IrPd2Ni3Si3 (space group Amm2) by r²SCAN -> cell volume per atom 12 Å3/atom
monoclinic Al4PAs3 (space group Pm, no. 6) by MACE-MPA-0 (machine-learned potential) -> cell volume per atom 23 Å3/atom
rock-salt SrSe (space group Fm-3m) by PBE -> cell volume per atom 31 Å3/atom [experiment: volume 30.23 Å³/atom (diffraction)]
orthorhombic InAg3O2 (space group Pmma, no. 51) by SevenNet-0 (machine-learned potential) (remark: doubtful: it relaxed to a cell whose proportions differ from the given one's by over 8%) -> cell volume per atom 19 Å3/atom
trigonal Zn2NCl (space group P3m1, no. 156) by PBE+D3(BJ) -> cell volume per atom 17 Å3/atom
monoclinic Ga2AlN3 (space group Cm, no. 8) by r2SCAN+D3(BJ) -> cell volume per atom 11 Å3/atom
fluorite-type platinum dialuminide (space group Fm-3m, no. 225) by PBEsol -> cell volume per atom 17 Å3/atom [experiment: volume 17.20 Å³/atom (diffraction)]
Ga4AlP5 (space group R3m) by PBEsol -> cell volume per atom 20 Å3/atom
trigonal GaBNAs (space group P3m1, no. 156) by PBEsol -> cell volume per atom 13 Å3/atom
orthorhombic NaLiCu2Hf4Se10 (space group Amm2, no. 38) by MACE-MPA-0+D3(BJ) (machine-learned potential) -> cell volume per atom 22 Å3/atom
monoclinic TiTaSi4 (space group P21/m, no. 11) by r²SCAN -> cell volume per atom 15 Å3/atom
orthorhombic Ti3MoN2 (space group Imm2, no. 44) by r²SCAN -> cell volume per atom 12 Å3/atom